Calculated properties

hexagonal MoTaCN(11-20) surface (No. 187), 10.8 Å film by DFT (r2SCAN) -> electronic density of states near the Fermi level (within about 0.2 eV) 0.431 states/eV per atom
monoclinic ordered W₀.₅Mo₀.₅Te₂ (No. 11) by SCAN -> electronic density of states near the Fermi level (within about 0.4 eV) 0.287 states/eV per atom
B1 BaO(110) surface, 7.9 Å film by PBE+D4 -> ionization potential (IP) 2.7 eV [measured: BaO (Fm-3m): ionisation energy = 5 eV (photoemission threshold)]
rhombohedral ordered Sn₀.₂₅Si₀.₇₅ (No. 160), point defect B(Si) (next to 3 Si and 1 Sn), 1 in 21 by rev-vdW-DF2 -> calculated energy separation between the highest filled and lowest empty states 0.000 eV
MoSe₂, freestanding sheet by DFT (PBEsol) -> ionization potential (IP) 5.4 eV
CaAl2Si2 (P-3m1), neutral Al-on-Ca antisite, under +1% of biaxial strain in the (0001) plane, 30-atom cell, from the pure elements by DFT (PBEsol) (remark: doubtful: it includes the strain energy of another functional's geometry) -> E_f 2.9 eV
moncheite (PtTe₂), neutral point defect Hᵢ, 27-atom cell by rev-vdW-DF2 -> electronic density of states near the Fermi level (within about 0.4 eV) 0.389 states/eV per atom
tetragonal TaTiC₂(110) surface (No. 123), 8.8 Å film by DFT (r2SCAN) -> average nearest-neighbor distance 2.130 Å, slab thickness between the outermost nuclei 6.694 Å, closest atom–atom distance 2.047 Å
hexagonal AlTi₄N₃ (No. 194) by DFT (PBE) -> unit-cell parameter a 2.995 Å, c-axis lattice parameter 23.45 Å [measured: a = 2.991, c = 23.396 Å (diffraction)]
Cd3Zn2S5 (Cm), Mg substituting for Cd (site 2 of 3), 1 in 9 by DFT (PBE) -> unit-cell parameter a 13.37 Å, lattice parameter b 4.021 Å, c-axis lattice parameter 9.924 Å, average distance from the dopant site to its 4 nearest neighbors 2.464 Å, volumetric strain based on volume per atom -0.807 %
InAl2N2As (P3m1), (11-20) surface, 8.7 Å film by DFT (LDA) -> WF 4.5 eV
orthorhombic NbLa₃O₇ (No. 63), neutral point defect V(Nb), 44-atom cell, from the pure elements by DFT (PBE) -> E_f 16.5 eV
tetragonal CdBaPF(100) surface (No. 129), 6.4 Å film by GLLB-SC -> calculated bandgap energy 1.8 eV
hcp Re(11-20) surface, 11.0 Å film by DFT (r2SCAN) -> calculated bandgap energy 0.0 eV [measured: bulk Re (P63/mmc): band gap = 0 eV (a metal, no gap)]
trigonal AlWN₂ (No. 156) by vdW-DF-C09 -> electronic density of states near the Fermi level (within about 0.2 eV) 0.686 states/eV per atom, average electron speed at the Fermi level 2.390 10⁵ m/s
double perovskite TaYBa₂O₆(110) surface (No. 225), 6.0 Å film by DFT (PBEsol) -> electron affinity (EA) 2.7 eV
HfZrTi6O16 (P1) by DFT (LDA) (remark: doubtful: it includes the strain energy of another functional's geometry) -> E_form -3.5 eV/atom
triclinic Al₂GaP₃ (No. 1), point defect Ge(Al) (site 2 of 4), 1 in 8 by DFT (r2SCAN) (remark: doubtful: it includes the strain energy of another functional's geometry) -> energy of substitution 2.2 eV
rhombohedral AlNi₂Ti₂Sb (No. 160) by DFT (PBEsol) -> unit-cell parameter a 4.067 Å, c-axis lattice parameter 20.05 Å
monoclinic ordered HfMo₀.₅W₀.₅O₅ (No. 8) by DFT (PBE) (remark: doubtful: it includes the strain energy of another functional's geometry) -> E_form -2.5 eV/atom
rhombohedral ordered LiMg₀.₇₅Cd₀.₂₅ (No. 166), neutral point defect V(Mg) (8-fold site), 32-atom cell by DFT (PBE) -> electronic density of states near the Fermi level (within about 0.4 eV) 0.354 states/eV per atom
monoclinic ordered Ge₁.₅Si₁.₅N₄ (No. 6), point defect C(N) (site 6 of 8), 1 in 16 by PBE0@PBE (remark: doubtful) -> calculated widest DOS gap near the Fermi level E_F 2.659 eV
orthorhombic BN (No. 42), freestanding sheet, 1 layer by HSE06@PBE -> calculated bandgap energy 5.7 eV [measured: BN (hexagonal, P63/mmc): band gap = 5.9 eV (monolayer, 298 K, approximate value)]
rhombohedral CdCl₂ (No. 166), freestanding sheet, 3 layers by rVV10 -> effective mass of electrons 0.37 m_e
YAlO3 (R32), Ge substituting for Al, 1 in 8 by r²SCAN+D3(BJ) -> total spin moment per cell 1 μ_B, maximum spin magnetic moment on a single atom 0.186 μ_B
orthorhombic In₂NCl (No. 31), freestanding sheet, 2 layers by HSE06@PBE -> calculated bandgap energy 1.8 eV
trigonal Ge₂Si (No. 156), neutral point defect V(Ge) (next to 1 Ge and 3 Si), 24-atom cell by DFT (r2SCAN) (remark: doubtful) -> largest displacement magnitude among host-lattice atoms 2.265 Å
Sn2SeO3 (R-3m) by DFT (PBEsol) -> mean atomic volume 17 Å^3/atom
ZrTe5 (Cmcm) by vdW-DF-cx (remark: doubtful: it includes the strain energy of another functional's geometry) -> E_form -0.5 eV/atom
orthorhombic ZrO₂(100) surface (No. 29), 8.0 Å film by SevenNet-0 (machine-learned potential) -> surface energy γ 1.0 J m-2 [measured: ZrO2 (phase not stated): mean surface energy = 0.6 J/m²]
rhombohedral Sb₂Te₃ (No. 166), freestanding sheet, 1 layer by r²SCAN+rVV10 -> calculated bandgap energy 0.9 eV [measured: bulk Sb2Te3 (R-3m): band gap = 0.28 eV]
rhombohedral ordered Sn₀.₅Ge₀.₅ (No. 166), point defect In(Sn), 1 in 14 by DFT (PBE) -> electronic density of states near the Fermi level (within about 0.4 eV) 0.133 states/eV per atom